{"formula": "TaTcSi", "sg": "Pnma", "xc": "PBE", "calculated band-gap energy [eV]": 0.0}
{"formula": "CaYO2(NO2)", "sg": "Cmm2, #35", "xc": "an optimally tuned hybrid with spin-orbit coupling", "calculated band-gap energy [eV]": 4.7}
{"formula": "BaY2ZnO5", "sg": "Pnma, #62", "xc": "HSE06", "calculated band-gap energy [eV]": 4.7}
{"formula": "SrBe2As2", "sg": "P-3m1, #164", "xc": "HSE06", "calculated band-gap energy [eV]": 1.1}
{"formula": "AcMgPTe", "sg": "P21/c", "xc": "HSE06", "calculated band-gap energy [eV]": 1.3}
{"formula": "MoOs3", "sg": "P6_3/mmc, #194", "xc": "r2SCAN", "calculated band-gap energy [eV]": 0.0}
{"formula": "Tl3TaO4", "sg": "Pmn21", "xc": "HSE06", "calculated band-gap energy [eV]": 3.6}
{"formula": "CaBe5N4", "sg": "I-4", "xc": "PBE", "calculated band-gap energy [eV]": 2.7}
{"formula": "BaSrHf2O6", "sg": "Imm2, #44", "xc": "G0W0 with spin-orbit coupling", "calculated band-gap energy [eV]": 6.0}
{"formula": "LuScSnI2", "sg": "P2/m", "xc": "HSE06", "calculated band-gap energy [eV]": 0.2}
{"formula": "KCuFe2O4", "sg": "P2_1, #4", "xc": "r2SCAN", "calculated band-gap energy [eV]": 1.7}
{"formula": "wurtzite-derived Zn2PN3", "xc": "DD-r2SCANH with spin-orbit coupling", "calculated band-gap energy [eV]": 4.8, "experimental value": "band gap 3.8 eV (powder, 295 K, diffuse reflectance)"}
{"formula": "CsKO", "sg": "P4/nmm, #129", "xc": "HSE06", "calculated band-gap energy [eV]": 2.9}
{"formula": "Rb2Ni3Se4", "sg": "Fddd", "xc": "HSE06", "calculated band-gap energy [eV]": 1.8}
{"formula": "Fe4F13", "sg": "P4/mmm, #123", "xc": "r2SCAN+U", "calculated band-gap energy [eV]": 4.2}
{"formula": "LuOBr", "sg": "R-3m, #166", "xc": "r2SCAN", "calculated band-gap energy [eV]": 4.3}
{"formula": "Rb3LaBr6", "sg": "R-3", "xc": "r2SCAN0", "calculated band-gap energy [eV]": 6.8}
{"formula": "Ca(N3)2", "sg": "Fddd, #70", "xc": "HSE06", "calculated band-gap energy [eV]": 4.8}
{"formula": "Li4Ba3Ti2N6", "sg": "C2/m", "xc": "r2SCANh", "calculated band-gap energy [eV]": 2.2}
{"formula": "PdICl", "sg": "P-1", "xc": "HSE06", "calculated band-gap energy [eV]": 1.5}
{"formula": "MnCuP", "sg": "P-62m", "xc": "r2SCAN", "calculated band-gap energy [eV]": 0.0}
{"formula": "K2NiBr6", "sg": "P4/mnc, #128", "xc": "HSE06", "calculated band-gap energy [eV]": 0.9}
{"formula": "Li2RhF7", "sg": "C2/c, #15", "xc": "HSE06", "calculated band-gap energy [eV]": 2.0}
{"formula": "WO3", "sg": "Fd-3m, #227", "xc": "r2SCAN", "calculated band-gap energy [eV]": 3.0, "experimental value": "WO3 (phase not stated): band gap 2.8 eV (indirect, approximate)"}
{"formula": "Pb2ZnTeO6", "sg": "R3", "xc": "HSE06", "calculated band-gap energy [eV]": 2.8}
{"formula": "MnNi6BeTe", "sg": "Amm2, #38", "xc": "HSE06", "calculated band-gap energy [eV]": 0.0}
{"formula": "Ca2TiO4", "sg": "I4/mmm, #139", "xc": "HSE06", "calculated band-gap energy [eV]": 3.5}
{"formula": "Cs5Al2F11", "sg": "P4/mmm, #123", "xc": "HSE06", "calculated band-gap energy [eV]": 8.0}
{"formula": "RuI3", "sg": "Pmmn", "case": "no spin", "xc": "r2SCAN+rVV10", "calculated band-gap energy [eV]": 0.2}
{"formula": "KMnFeAs2", "sg": "I-4m2, #119", "xc": "HSE06", "calculated band-gap energy [eV]": 0.5}
{"formula": "PNCl2", "sg": "P4_1, #76", "xc": "rev-vdW-DF2", "calculated band-gap energy [eV]": 4.4}
{"formula": "RbCaCl3", "sg": "Pnma, #62", "xc": "HSE06", "calculated band-gap energy [eV]": 6.8}